DFT results

We ran r2SCAN on orthorhombic Zn2TiSe2S2 (Fmm2) (remark: without LO-TO splitting) and found that its highest zone-center phonon is 415 cm-1. We ran PBEsol on orthorhombic HfNbCSi (Pmn21) and found that its volume is 14.7 Å³/atom. When hexagonal MoRu2Ni (P-6m2) (under 1.5 GPa pressure) is calculated with r2SCAN+rVV10, the volume is 13.2 Å³/atom. When magnetite (Fe3O4) (Fd-3m) (under uniaxial strain of -3% in the [001] direction) is calculated with HSE06, the magnetic moment is 2.00 μB/atom. Experiment gives unstrained Fe3O4 (Fd-3m) a saturation moment per atom of 0.586 μB (approximate). When paramontroseite VO2 (-2.4% isotropic strain within the (010) plane) is calculated with SevenNet-0 (machine-learned potential) (remark: doubtful: it relaxed to a cell whose proportions differ from the given one's by over 8%), the volume is 11.1 Å³/atom. When unstrained VO2 (Pnma) is measured, the volume is 11.21 Å³/atom (diffraction). We ran RS-DDH on CsAlH2 (Cmcm) and found that its calculated band gap is 1.75 eV. When KBaTi2O6 (Fm-3m) is calculated with PBEsol, the formation energy is -2.78 eV/atom. When tetragonal Mo2H (I41/amd) (lattice fixed to that of V2H) is calculated with HSE06, the density of states within about 0.4 eV of the Fermi level is 0.526 states/eV per atom. When triclinic Na2CdZn3AlGaS8 (P1) is calculated with r2SCAN, the calculated band gap is 2.83 eV. When cubic WO2 (Fm-3m) (ε_biax = +1% in the (001) plane, all other strains zero) is calculated with HSE06, the calculated band gap is 0.00 eV. When trigonal Ga5AlP2Sb4 (P3m1) is calculated with PET-OMAD-S (machine-learned potential), the volume is 25.7 Å³/atom. We ran SCAN+rVV10 on trigonal BaCdO2 (P3121) and found that its formation energy is -2.06 eV/atom.